When α-tin(II) selenide [Pnma] is calculated with r2SCANh (remark: of the electrons alone, at long wavelengths), the refractive index (RI) is 3.46 and the linear birefringence is 0.200. Experimentally, it has a refractive index of 3.9 (orthorhombic distorted rock salt, 300 K). We ran MS2 on Mg7Si4O16H2 [C2] and found that its ΔHf is -2.67 eV/atom. When θ-CuAl2 [I4/mcm] (on the r2SCAN structure) is calculated with RPA, the B0 is 96 GPa. When it is measured, the bulk modulus is 117 GPa (powder, equation of state fit). We ran BLYP on Cu2NiSn [Fm-3m] and found that its net magnetization is 0.00 μB per atom. We ran HSE on antifluorite Li2Se [Fm-3m] and found that its volume is 17.8 A^3/atom. When Li2Se (Fm-3m) is measured, the volume is 18.05 Å³/atom (diffraction). When rhombohedral elemental antimony [R-3m] is calculated with revPBE+D3, the B0 is 51 GPa. As measured, it has a bulk modulus of 42 GPa (298 K). When lacunar spinel Nb4GaS8 is calculated with revTPSS, the calculated band gap Eg is 0.00 eV. Experiment gives Nb4GaS8 (F-43m) a band gap of 0.13 eV (cubic lacunar spinel, single crystal, 300 K, infrared reflectivity). We ran optB86b-vdW on neodymium orthovanadate [I41/amd] (remark: without LO-TO splitting) and found that its highest optical phonon frequency at Γ is 874 cm-1. In the lab, it shows a highest zone-centre phonon of 871 cm⁻¹ (Raman). When indium monoarsenide is calculated with B3LYP, the ΔHf is -0.39 eV/atom. Experiment gives it a formation enthalpy of -58.6 kJ/mol (298 K). We ran r2SCAN0 on BiPS4 [Ibca] (on the r2SCAN+rVV10 structure) and found that its calculated direct gap Eg^dir is 3.14 eV. We ran LAK on W5B21 [P63/m] (remark: in the model cell's axes, which needn't be the real crystal's) and found that its elastic tensor component C11 is 644 GPa, its elastic tensor component C12 is 103 GPa, its elastic tensor component C13 is 140 GPa, its elastic tensor component C33 is 548 GPa, its elastic tensor component C44 is 269 GPa and its elastic tensor component C66 is 271 GPa. We ran B3LYP on Ga2BaGe2O8 [P21/c] and found that its calculated direct gap Eg^dir is 5.43 eV. We ran PBEsol-1/2 on rhombohedral antimony(III) iodide (r2SCAN+rVV10 optimized structure) and found that its calculated band gap Eg is 2.80 eV. Measurements on it find a band gap of 2.2 eV. We ran optB86b-vdW on perovskite KMgF3 [Pm-3m] and found that its elastic tensor component C33 is 137 GPa, its elastic tensor component C44 is 47.3 GPa and its elastic tensor component C66 is 47.3 GPa. In the lab, it shows a C44 of 49.83 GPa. We ran B3LYP on Cr5B3 [I4/mcm] and found that its ΔHf is 0.11 eV/atom. Experiment gives Cr5B3 (I4/mcm) a formation enthalpy of -248.9 kJ/mol (tetragonal, 298 K). When orthorhombic calcium metagermanate perovskite is calculated with HSE, the elastic tensor component C33 is 352 GPa, the elastic tensor component C44 is 134 GPa and the elastic tensor component C66 is 150 GPa. When Heusler GaVNi2 is calculated with BEEF-vdW, with its ensemble's spread, the ΔHf is -0.27 eV/atom. When L12 PdAu3 [Pm-3m] is calculated with r²SCAN, the length of lattice vector a is 4.069 Å. When trirhenium nonachloride [R-3m] is calculated with vdW-DF2, the calculated band gap Eg is 0.84 eV. We ran optB88-vdW on C15 Zn2Zr [Fd-3m] and found that its length of lattice vector a is 7.378 Å. When it is measured, a = 7.39 Å (cubic). We ran MS2 on Cr2N [P-31m] and found that its m_spin(Cr) is 1.63 μB. When caesium lithium sulphate [Pnma] is calculated with PBE0, the calculated direct gap Eg^dir is 7.75 eV. We ran revPBE on AlB2-type manganese diboride and found that its m_spin(Mn) is 2.33 μB. In experiments on MnB2 (P6/mmm), the ordered moment is 2.6 μB (powder, for Mn, neutron diffraction). When beta-tripotassium hexafluoroaluminate [I4/m] is calculated with rev-vdW-DF2, the ΔHf is -3.30 eV/atom. Experimentally, K3AlF6 (I41/a) has a formation enthalpy of -3326.3 kJ/mol (298 K).